DFT results

crystal, symmetry, case, method, remark, result, observed
Ti4Ru8SnGe3, "Pm-3m, #221", -, PET-MAD-S 1.6 (machine-learned potential), -, bulk modulus 204 GPa, -
Sr2Au4InGa3, P-4m2, "neutral Au vacancy (site 3 of 3), 30-atom cell, from the pure elements", r²SCAN, -, formation energy 1.48 eV, -
Ti4TaW13, "Cm, #8", distant dopant pair, vdW-DF-cx, doubtful: it includes the strain energy of another functional's geometry, interaction energy of the pair (negative for attraction) 0.041 eV, -
caesium tetrachloroferrate(III), "Pnma, #62", "Li(i)^{0} center, 24-site supercell, all Δμ = 0 relative to the elemental phases", r²SCAN, -, formation energy -2.20 eV, -
V2PtSi2, "P4/mbm, #127", -, vdW-DF3-opt2, -, formation energy -0.51 eV/atom, -
SrAgBiSe3 (010) surface, "P2_1/m, #11", film thickness 8.4 Å, r2SCAN+D3(BJ), -, ionization potential 5.40 eV, -
SrSbO3, C2/m, -, PBEsol+D3, doubtful: it includes the strain energy of another functional's geometry, formation energy -2.16 eV/atom, -
AuInBi, "R-3m, #166", -, PET-MAD-S 1.6 (machine-learned potential), -, formation energy -0.15 eV/atom, -
SiSbSe3, "R-3, #148", "freestanding sheet, 1L nanosheet", r2SCAN+D3(BJ), -, hole mass (harmonic mean over directions) 0.661 m_e, -
YAgSSe, "P2_1, #4", -, MS0, -, volume 23.3 Å³/atom, -
NiAs-type AuSn, -, -, SevenNet-l3i5 (machine-learned potential), -, volume 23.9 Å³/atom, volume 22.35 Å³/atom (diffraction)
MoVSe4, "Pmma, #51", -, HSE06+D3(BJ), -, volume 18.5 Å³/atom, -